DFT results

According to GGA-PBE, MnNiGe in P4/nmm has a volume per atom of 13 Å³ per atom.
At the r²SCAN level, Sc₂NiAl₄Si₂ in I4/mmm shows a volume per atom of 16 Å³ per atom.
According to r2SCAN+rVV10, CsCr₃Te₃ in P6₃/m has a volume per atom of 29 Å³ per atom.
At the r²SCAN level, La₂Cr₂O₃Se₂ in I4/mmm shows a volume per atom of 18 Å³ per atom.
According to r²SCAN, PbNi₃S₂ in R-3m has a volume per atom of 19 Å³ per atom.
According to GGA-PBE, TaOs₆Ir₃ in P2₁/m has a volume per atom of 15 Å³ per atom.
As measured, BaNi2Si2 (Cmcm) has a volume of 19.70 Å³/atom (diffraction). At the GGA-PBE level, BaNi₂Si₂ in Cmcm shows a volume per atom of 20 Å³ per atom.
According to GGA-PBE, MgIn₃ in Pm-3m has a volume per atom of 25 Å³ per atom.
According to r2SCAN+rVV10, B₂CN₂ in Pm has a volume per atom of 9 Å³ per atom.
In the lab, Ag2BaMnV2O8 (P-3) shows a volume of 13.95 Å³/atom (diffraction). According to r2SCAN+U, Ag₂BaMnV₂O₈ in P-3 has a volume per atom of 14 Å³ per atom.
According to optB86b-vdW, Tm(OH)₃ in Pc has a volume per atom of 10 Å³ per atom.
According to r2SCAN+U, Li3Co2Fe2O8 in C2/m has a volume per atom of 9 Å³ per atom.
As measured, CsSn2Br5 (I4/mcm) has a volume of 34.36 Å³/atom (diffraction). According to r2SCAN+rVV10, CsSn2Br5 in I4/mcm has a volume per atom of 34 Å³ per atom.
At the r²SCAN level, Li₂TiTeO₆ in Pnn2 shows a volume per atom of 10 Å³ per atom.
Measurements on BaHgO2 (P6322) find a volume of 20.59 Å³/atom (diffraction). According to r2SCAN+rVV10, BaHgO2 in R-3m has a volume per atom of 23 Å³ per atom.
According to r²SCAN, VRuP in Pnma has a volume per atom of 13 Å³ per atom.
At the r²SCAN level, Ba₄ZnTiOs₂O₁₂ in P4/mmm shows a volume per atom of 13 Å³ per atom.
In the lab, CsAu (Pm-3m) shows a volume of 38.71 Å³/atom (diffraction). According to GGA-PBE, CsAu in Fm-3m has a volume per atom of 51 Å³ per atom.
According to HSE, Rb2Ti6O13 in C2/m has a volume per atom of 13 Å³ per atom.
According to rev-vdW-DF2, ZnIn2Te4 in I-4 has a volume per atom of 34 Å³ per atom.
Experimentally, CdF2 (Fm-3m) has a volume of 13.03 Å³/atom (diffraction). At the HSE level, CdF₂ in P4₂/mnm shows a volume per atom of 16 Å³ per atom.
According to r2SCAN+U, BiMn₃Sb₅O₁₈ in P3 has a volume per atom of 12 Å³ per atom.
At the GGA-PBE level, Zr₄C₃S in P6₃/mmc shows a volume per atom of 14 Å³ per atom.
According to PBE0, Pb₂CdF₆ in Immm has a volume per atom of 16 Å³ per atom.
At the r2SCAN+U level, KV₃O₅ in P2₁ shows a volume per atom of 12 Å³ per atom.
According to r²SCAN, NiPd₃Zn in P4/nmm has a volume per atom of 14 Å³ per atom.
At the r²SCAN level, YNi₄Au in F-43m shows a volume per atom of 14 Å³ per atom.
According to r²SCAN, Ta2CuBe3 in R-3m has a volume per atom of 12 Å³ per atom.
According to r2SCAN+rVV10, Sr₃Co₂Te₂O₁₂ in P1 has a volume per atom of 12 Å³ per atom.
According to r²SCAN, Cu₂BeO₃ in I-4m2 has a volume per atom of 9 Å³ per atom.
In the lab, LiB3O5 (Pna21) shows a volume of 9.02 Å³/atom (148 K, diffraction). At the r²SCAN level, LiB3O5 in P1 shows a volume per atom of 8 Å³ per atom.
According to r²SCAN, Lu₃AlO₆ in R3 has a volume per atom of 12 Å³ per atom.